Simulation summary

cubic Co3NiAl4 in Im-3m, boron incorporated on the nickel sublattice, substituted fraction x = 1/4
functional: DFT-PBE
lattice parameter a: 5.714 Å
average nearest-neighbor distance at the 8-coordinate dopant site: 2.428 Å
change in cell volume per atom: -0.870 %

hexagonal close-packed Ir, platinum substitutional, substituted fraction x = 1/36
functional: DFT-PBEsol
energy of substitution: 0.31 eV

monoclinic ordered In0.75Ga0.25N in Pm
functional: PET-OMat-S (machine-learned potential)
cell volume per atom: 14.9 A^3/atom

Na2Ag2STe in P4mm
functional: DFT-PBEsol
maximum phonon frequency at Γ (simulation cell): 200.1 cm^-1

trigonal SrGaSiH in P3m1
functional: DFT-PBE
cell volume per atom: 19.2 A^3/atom
observed: volume 19.00 Å³/atom (diffraction)

LaY in P-6m2, (11-20) surface, 7.2 Å film
functional: SevenNet-l3i5 (machine-learned potential)
surface energy: 0.52 J m⁻²

Ti2HfCN2 in P3m1, neutral Hf vacancy, 24-atom cell, from the pure elements
functional: PW91
remark: doubtful: it includes the strain energy of another functional's geometry
energy of formation: 4.63 eV

θ-Al2O3, neutral vacant oxygen site (site 1 of 3), 30 atoms per supercell
functional: PBE0@PBE
calculated largest gap near E_F: 5.211 eV
calculated ε(lowest unoccupied) − ε(highest occupied): 5.211 eV
observed: undoped Al2O3 (θ, C2/m): band gap 7.4 eV

(11-20)-oriented rhombohedral TaCu surface in R-3m, 9.8 Å thick layer
functional: DFT-PBE
calculated E_gap: 0.00 eV

Na2Mn2AsSb in P4mm, Ge substituting for Sb, 1 in 4
functional: DFT (LDA)
remark: not the ground state; doubtful: it includes the strain energy of another functional's geometry
energy of substitution: 0.07 eV

monoclinic ordered Zr0.5Ti0.5GeSi in C2
functional: DFT-r2SCAN
minimum distance between any two atoms: 2.623 Å

hexagonal TaWS2Se2 in P-6m2, bismuth incorporated on the tantalum sublattice, substituted fraction x = 1/4
functional: PBE+D3(BJ)
energy of substitution: 4.40 eV